Simulation summary

[PBE] InAl2P3 (P3m1), +1% uniaxial strain along [1-100]: a = 4.022 Å, lattice parameter c = 9.790 Å, ρ_calc = 3.190 g/cm3, mean nearest-neighbour distance = 2.408 Å, minimum first-shell coordination distance d_min of Al = 2.367 Å, longest Al–X distance (X = first-shell neighbor) = 2.437 Å
[PBEsol] Co2Pd3Si10 (I4/mmm, no. 139), +1.6% biaxial strain in the (001) plane: a = 3.881 Å, lattice parameter c = 28.76 Å, ρ_calc = 5.504 g/cm3, mean nearest-neighbour distance = 2.384 Å, minimum first-shell coordination distance d_min of Co = 2.302 Å, longest Co–X distance (X = first-shell neighbor) = 2.352 Å
[r2SCAN] BaTi2HfO6 (P4/mmm), at 8 GPa: a = 3.874 Å, lattice parameter c = 7.596 Å, ρ_calc = 7.392 g/cm3, mean nearest-neighbour distance = 2.050 Å, minimum first-shell coordination distance d_min of O = 1.824 Å, longest O–X distance (X = first-shell neighbor) = 1.974 Å
[PBEsol] TiHf3C3N (R3m): a = 3.196 Å, lattice parameter c = 31.17 Å, ρ_calc = 11.44 g/cm3, mean nearest-neighbour distance = 2.234 Å, minimum first-shell coordination distance d_min of N = 2.238 Å, longest N–X distance (X = first-shell neighbor) = 2.257 Å
[PBEsol] CsTe2O6 (R-3m), +1% biaxial strain in the (11-20) plane: a = 7.390 Å, lattice parameter c = 18.50 Å, ρ_calc = 5.555 g/cm3, mean nearest-neighbour distance = 2.094 Å, minimum first-shell coordination distance d_min of O = 1.929 Å, longest O–X distance (X = first-shell neighbor) = 2.103 Å [measured: unstrained CsTe2O6 (R-3m): a = 7.292, c = 18.332 Å]
[PBEsol] Re3B (Cmcm, no. 63), -1% uniaxial strain along [100]: a = 2.853 Å, unit-cell edge length b = 9.368 Å, lattice parameter c = 7.304 Å, ρ_calc = 19.37 g/cm3, mean nearest-neighbour distance = 2.218 Å, minimum first-shell coordination distance d_min of B = 2.205 Å [measured: Re3B (Cmcm): a = 2.89, b = 9.313, c = 7.258 Å (diffraction, on the paper's own axes); unstrained Re3B (Cmcm): density 19.4 g/cm³]
[PBE] RuCo3Si8 (R-3m, no. 166), at 7.5 GPa: a = 3.737 Å, lattice parameter c = 38.34 Å, ρ_calc = 5.399 g/cm3, mean nearest-neighbour distance = 2.283 Å, minimum first-shell coordination distance d_min of Si = 2.233 Å, longest Si–X distance (X = first-shell neighbor) = 2.677 Å
[r2SCAN] Hf3CN2 (C2/m, no. 12), -1% biaxial strain in the (001) plane: a = 16.55 Å, unit-cell edge length b = 3.187 Å, lattice parameter c = 5.602 Å, ρ_calc = 13.71 g/cm3, mean nearest-neighbour distance = 2.243 Å, minimum first-shell coordination distance d_min of Hf = 2.229 Å
[r2SCAN] Ru3IrO8 (C2/m, no. 12), -0.75% biaxial strain in the (001) plane: a = 8.904 Å, unit-cell edge length b = 6.220 Å, lattice parameter c = 4.535 Å, ρ_calc = 8.244 g/cm3, mean nearest-neighbour distance = 1.943 Å, minimum first-shell coordination distance d_min of Ru = 1.937 Å
[PBEsol] W3Mo3Co7 (R3m, no. 160), +1% uniaxial strain along [0001]: a = 4.677 Å, lattice parameter c = 25.54 Å, ρ_calc = 12.89 g/cm3, mean nearest-neighbour distance = 2.468 Å, minimum first-shell coordination distance d_min of Mo = 2.633 Å, longest Mo–X distance (X = first-shell neighbor) = 3.000 Å
[PBE+D3(BJ)] ordered WS0.5Se1.5 (P-6m2, no. 187): a = 3.247 Å, lattice parameter c = 25.26 Å, ρ_calc = 9.165 g/cm3, mean nearest-neighbour distance = 2.495 Å, minimum first-shell coordination distance d_min of S = 2.420 Å, longest S–X distance (X = first-shell neighbor) = 2.420 Å
[PBE] Ba2FeNbO6 (Amm2), -1.5% biaxial strain in the (001) plane: a = 8.347 Å, unit-cell edge length b = 5.633 Å, lattice parameter c = 5.761 Å, ρ_calc = 6.368 g/cm3, mean nearest-neighbour distance = 2.153 Å, minimum first-shell coordination distance d_min of Fe = 2.014 Å
[PBE] Sr3NbRu2O9 (Cmmm), +2% biaxial strain in the (001) plane: a = 5.761 Å, unit-cell edge length b = 17.30 Å, lattice parameter c = 3.949 Å, ρ_calc = 5.921 g/cm3, mean nearest-neighbour distance = 2.151 Å, minimum first-shell coordination distance d_min of O = 1.975 Å
[PBE+D3(BJ)] alpha-MgCl2: a = 3.616 Å, lattice parameter c = 17.56 Å, ρ_calc = 2.385 g/cm3, mean nearest-neighbour distance = 2.500 Å [measured: a = 3.636, c = 17.666 Å (chloromagnesite), density 2.325 g/cm³ (hexagonal, observed)]
[r2SCAN] SnPbCd2Zn4Te8 (Pm), +2.4% biaxial strain in the (010) plane: a = 9.071 Å, unit-cell edge length b = 4.371 Å, lattice parameter c = 13.76 Å, ρ_calc = 5.639 g/cm3, mean nearest-neighbour distance = 2.739 Å, minimum first-shell coordination distance d_min of Te = 2.638 Å
[PBEsol] Cs2AgSbCl6 (P4/mmm, no. 123): a = 5.263 Å, lattice parameter c = 10.88 Å, ρ_calc = 3.901 g/cm3, mean nearest-neighbour distance = 2.790 Å
[PBE] Tm6Ni2Ga (Immm, no. 71): a = 9.140 Å, unit-cell edge length b = 9.396 Å, lattice parameter c = 9.807 Å
[r2SCAN] TaNbMoP3 (Amm2, no. 38), +1% uniaxial strain along [100]: a = 6.596 Å, unit-cell edge length b = 3.281 Å, lattice parameter c = 17.10 Å, ρ_calc = 8.303 g/cm3, mean nearest-neighbour distance = 2.497 Å, minimum first-shell coordination distance d_min of Nb = 2.526 Å
[PBEsol] Fe5Ni3 (C2): a = 4.868 Å, unit-cell edge length b = 14.71 Å, lattice parameter c = 2.443 Å, ρ_calc = 8.674 g/cm3, mean nearest-neighbour distance = 2.416 Å, β angle of the conventional unit cell = 94.52 degrees
[r2SCAN] Ni6In2BiSb (Pmm2, no. 25): a = 4.197 Å, unit-cell edge length b = 5.162 Å, lattice parameter c = 7.300 Å, ρ_calc = 9.579 g/cm3, mean nearest-neighbour distance = 2.502 Å, minimum first-shell coordination distance d_min of Sb = 2.380 Å
[PBE] SiC (Cm, no. 8): a = 11.00 Å, unit-cell edge length b = 2.807 Å, lattice parameter c = 4.549 Å, ρ_calc = 3.124 g/cm3, mean nearest-neighbour distance = 1.754 Å, β angle of the conventional unit cell = 114.4 degrees [measured: SiC (6H, P63mc): density 3.211 g/cm³ (theoretical full density)]
[PBE] V2S5 (I4/mmm, no. 139), at 1.5 GPa: a = 6.127 Å, lattice parameter c = 10.68 Å, ρ_calc = 2.171 g/cm3, mean nearest-neighbour distance = 2.190 Å, mean bond length between the S site and its 2 nearest neighbours = 2.212 Å [measured: V2S5 (phase not stated) at ambient pressure: density 3 g/cm³ (specific gravity)]
[PBEsol] AuCuSn2 (Imm2, no. 44), -1% biaxial strain in the (010) plane: a = 4.185 Å, unit-cell edge length b = 21.27 Å, lattice parameter c = 7.276 Å, ρ_calc = 10.21 g/cm3, mean nearest-neighbour distance = 2.656 Å, minimum first-shell coordination distance d_min of Au = 2.648 Å
[PBEsol] Cu2InAlO4 (R-3m, no. 166): a = 3.062 Å, lattice parameter c = 34.56 Å, ρ_calc = 5.912 g/cm3, mean nearest-neighbour distance = 1.891 Å, minimum first-shell coordination distance d_min of Cu = 1.834 Å, longest Cu–X distance (X = first-shell neighbor) = 1.841 Å